DFT results

With LDA+U, we obtain for Zn2CdSe3 (space group P3m1, #156) (P3m1 order with 17% unlike pairs) a calculated band gap of 0.63 eV.
With revPBE+D3(BJ), we obtain for GeSi4C4Sn (space group R3m) (+1.6% biaxial strain in the (0001) plane) a volume of 13.1 Å³ per atom.
Calculations on α-GaPO4 (+2% biaxial strain in the (0001) plane) with DFT-PBE yield a mean electron mass of 0.52 electron masses.
With DFT-PBEsol, we obtain for PtFe6Mn (space group P4/mmm, #123) (+1% uniaxial strain along [110]) a volume of 11.7 Å³ per atom.
Calculations on WMoSe4 (space group P-6m2, #187) with MS2 yield a calculated smallest direct gap of 1.291 eV. Experimentally, WMoSe4 (alloy, P63/mmc) has a smallest direct gap of 1.56 eV (optical absorption at room temperature).
Calculations on P4S5 (space group P21/m, #11) (+5.4% shear strain between [100] and [010]) with r2SCAN+D3(BJ) (remark: doubtful) yield a mean electron mass of 0.84 electron masses.
Calculations on Na5In3O4 (space group Pmm2, #25) with DFT-PBE yield a volume of 18.8 Å³ per atom.
With mBJ, we obtain for Ta2LuScO8 (space group P2, #3) a mean electron mass of 2.09 electron masses.